r²SCAN+D3(BJ) predicts that Sn$_{2}$SSe$_{3}$ (P3m1, #156) has an atomic volume of 25.4 Å3/atom.
MACE-MPA-0 (machine-learned potential) gives NbTi$_{3}$Si$_{2}$Ge$_{2}$ (Pmmm, #47) an atomic volume of 15.8 Å3/atom.
PBEsol gives MoW$_{3}$O$_{12}$ (Pmm2, #25) an atomic volume of 13.9 Å3/atom.
PBE+D3(BJ) gives SnZrHfS$_{6}$ (P3m1, #156) ((0001) in-plane biaxial strain of +2.25%) an atomic volume of 22.7 Å3/atom.
GFN1-xTB (tight binding) predicts that rock-salt AlAs (Fm-3m) has an atomic volume of 16.6 Å3/atom. Experimentally, AlAs (F-43m) has a volume of 22.67 Å³/atom (diffraction).
r2SCAN predicts that GaAl2As3 (P3m1) has an atomic volume of 22.9 Å3/atom.
WC gives HfCo$_{2}$Si$_{2}$ (I4/mmm, #139) an atomic volume of 13.0 Å3/atom.
MACE-MPA-0+D3(BJ) (machine-learned potential) predicts that AlB$_{7}$N$_{8}$ (Cmm2, #35) (remark: doubtful: it relaxed to a cell whose proportions differ from the given one's by over 8%) has an atomic volume of 10.3 Å3/atom.
MACE-MPA-0 (machine-learned potential) gives Ga3AlN4 (R-3m) an atomic volume of 9.4 Å3/atom.
PBE+U gives V$_{2}$CuLi$_{3}$O$_{6}$ (C2/m, #12) an atomic volume of 9.5 Å3/atom.
PBE predicts that face-centered cubic Ir has an atomic volume of 14.5 Å3/atom. In experiments on Ir (Fm-3m), the volume is 14.15 Å³/atom (diffraction).
rigid-ion Morse (force field) gives Ti$_{2}$CaO$_{5}$ (Cmcm, #63) (remark: doubtful: it relaxed to a cell whose proportions differ from the given one's by over 8%) an atomic volume of 14.9 Å3/atom.
PET-OMAD-S (machine-learned potential) predicts that AlGa$_{2}$P$_{3}$ (P3m1, #156) (-1% [0001] uniaxial strain) has an atomic volume of 20.1 Å3/atom.
MS2 gives InScN$_{2}$ (P4/mmm, #123) (under 3 GPa) an atomic volume of 11.9 Å3/atom.
LDA gives WMoS$_{4}$ (P$\bar{6}$m2, #187) an atomic volume of 17.1 Å3/atom.
r2SCAN gives rock-salt InN (Fm-3m) an atomic volume of 12.7 Å3/atom. In the lab, InN (P63mc) shows a volume of 15.39 Å³/atom (diffraction).
rev-vdW-DF2 gives Tl$_{2}$GeCl$_{3}$I$_{3}$ (R3m, #160) ((0001) in-plane biaxial strain of +3%) an atomic volume of 33.9 Å3/atom.
SevenNet-l3i5 (machine-learned potential) gives PtCo$_{2}$Fe (Cm, #8) (+0.75% [001] uniaxial strain) an atomic volume of 12.4 Å3/atom.
PBE+D3(BJ) predicts that As$_{2}$Se$_{3}$ (C2/m, #12) ((100) in-plane biaxial strain of +1.5%) has an atomic volume of 23.4 Å3/atom. Measurements on unstrained As2Se3 (C2/m) find a volume of 23.13 Å³/atom (diffraction).
PBE gives Pb$_{2}$SnS$_{3}$ (I4/mmm, #139) (+0.75% [001] uniaxial strain) an atomic volume of 26.6 Å3/atom.
LDA predicts that B2 RuSi has an atomic volume of 12.2 Å3/atom.
PBEsol predicts that Na6SbBi (P-6m2) has an atomic volume of 29.6 Å3/atom.
rigid-ion Morse (force field) gives Ti$_{3}$SrBa$_{2}$O$_{9}$ (P4mm, #99) ((100) in-plane biaxial strain of -1.5%) an atomic volume of 12.4 Å3/atom.
revPBE gives ZnMg$_{2}$O$_{3}$ (Immm, #71) ((010) in-plane biaxial strain of +2%) an atomic volume of 10.3 Å3/atom.